Calculated properties

r2SCAN+U predicts that Cs3Fe2F9 in P63/mmc, hexagonal has a volume per atom of 18.4 Å³/atom. In experiments on Cs3Fe2F9 (P63/mmc), the volume is 18.45 Å³/atom (diffraction).
r²SCAN gives Ba3AlF9 in Pnma, orthorhombic a modulus of rigidity of 21 GPa and a Young's modulus of 56 GPa.
a learned potential, Reuss's bound at 300 K, on a structure that the potential relaxed and DFT didn't predicts that ZnAlSbTe in R3m, rhombohedral has a Reuss bulk modulus at room temperature from a machine-learning interatomic potential of 54.2 GPa.
HSE gives Ca2RuIrO6 in P21/c, monoclinic a largest atom-resolved magnetic moment of 1.51 μB and a saturation magnetization of 0.31 T.
AFQMC on cohesion (against r2SCAN) predicts that lithium magnesium germanate in Pmn21, orthorhombic has a change in cohesive energy on going from DFT to auxiliary-field QMC of 0.03 eV atom⁻¹.
HSE gives InSb3Se6 in P21/m, monoclinic a computed minimum vertical gap between the valence and conduction bands of 0.75 eV.
r²SCAN predicts that HgPt3O6 in Cmmm, orthorhombic has a computed bandgap energy of 0.35 eV.
r²SCAN predicts that the (110) surface of Ti4O3N in Pm-3m, cubic (remark: perhaps lowered by a distortion) has a surface energy per unit area of 1.58 J m⁻².
BEEF-vdW predicts that CoNbO4 in C2/m, monoclinic has an enthalpy of formation of -1.93 eV atom⁻¹.
r²SCAN predicts that Tm2Mn12InSn11 in P-6m2 has an enthalpy of formation of -0.18 eV atom⁻¹.
r²SCAN predicts that the (11-21) surface of V5Si3N in P63/mcm, hexagonal has a surface energy per unit area of 2.46 J m⁻².
G0W0@r2SCAN predicts that Li4SeO5 in C2/c, monoclinic has a computed difference between the direct and fundamental G0W0 band gaps without excitonic effects of 0.13 eV.
r²SCAN gives L21 Co2FeIn a volume per atom of 13.1 Å³/atom. Measurements on Co2FeIn (Fm-3m) find a volume of 11.67 Å³/atom (diffraction).
r²SCAN predicts that the (30-32) surface of magnesium stannide in P-62m, hexagonal has a VBM depth below vacuum of 3.89 eV.
r²SCAN predicts that the (10-11) surface of Mn2Co3Si in P63/mmc, hexagonal has an E_vac − EF of 3.96 eV.
r²SCAN predicts that Ni3Cu in I4/mmm has an enthalpy of formation of 0.04 eV atom⁻¹.